First-principles data

Within PBEsol, rhombohedral Al₅N₂P₃ (space group R3m) (-0.8% axial strain in the [112̄0] direction) (remark: without LO-TO splitting) is found to have a maximum zone-center phonon frequency (no LO-TO splitting) of 697 cm⁻¹.
As measured, unstrained MgTiO3 (R-3) has a highest zone-centre phonon of 714 cm⁻¹ (powder, 293 K, Raman spectroscopy). LiNbO3-type MgTiO3 (space group R3c) (+1% biaxial strain in the (10-10) plane) was studied in PBEsol (remark: without LO-TO splitting), where its maximum zone-center phonon frequency (no LO-TO splitting) equals 776 cm⁻¹.
Within PBEsol, triclinic CdAl₂SeTe₃ (space group P1) (with the lattice vectors of ZnAl₂SeTe₃) (remark: without LO-TO splitting) is found to have a maximum zone-center phonon frequency (no LO-TO splitting) of 362 cm⁻¹.
Within PBEsol, cubic MgRh₂In (space group Fm3̄m) (remark: without LO-TO splitting) is found to have a maximum zone-center phonon frequency (no LO-TO splitting) of 287 cm⁻¹.
orthorhombic copper germanium sulphide (space group Imm2) (-2.25% axial strain in the [010] direction) was studied in HSEsol (remark: without LO-TO splitting), where its maximum zone-center phonon frequency (no LO-TO splitting) equals 442 cm⁻¹.
triclinic CuAgZnSiSTe₃ (space group P1) (+1.6% isotropic strain within the (001) plane) was studied in r2SCAN (remark: without LO-TO splitting), where its maximum zone-center phonon frequency (no LO-TO splitting) equals 420 cm⁻¹.
Within r2SCAN, cubic AcSCl (space group F4̄3m) (+1% biaxial (111) strain at constant perpendicular cell length) (remark: without LO-TO splitting) is found to have a maximum zone-center phonon frequency (no LO-TO splitting) of 215 cm⁻¹.
cubic BaCaGe₂O₆ (space group Fm3̄m) (with the lattice vectors of BaSrGe₂O₆) was studied in r2SCAN (remark: without LO-TO splitting), where its maximum zone-center phonon frequency (no LO-TO splitting) equals 745 cm⁻¹.
Within PET-OMAD-S (machine-learned potential), Ta2NbWRu2 (space group Cmmm) (-1.5% uniaxial strain along [001]) (remark: without LO-TO splitting) is found to have a maximum zone-center phonon frequency (no LO-TO splitting) of 231 cm⁻¹.
Within PET-MAD-S 1.6 (machine-learned potential), hexagonal yttrium disilicide (space group P6/mmm) (+0.8% axial strain in the [0001] direction) (remark: without LO-TO splitting) is found to have a maximum zone-center phonon frequency (no LO-TO splitting) of 402 cm⁻¹.
tetragonal TiNbMoSi (space group P4mm) was studied in PET-OMat-S (machine-learned potential) (remark: without LO-TO splitting), where its maximum zone-center phonon frequency (no LO-TO splitting) equals 297 cm⁻¹.
monoclinic CsPdCl₃ (space group C2/m) (with the lattice vectors of CsPdBr₃) was studied in HSE06 (remark: without LO-TO splitting), where its maximum zone-center phonon frequency (no LO-TO splitting) equals 338 cm⁻¹.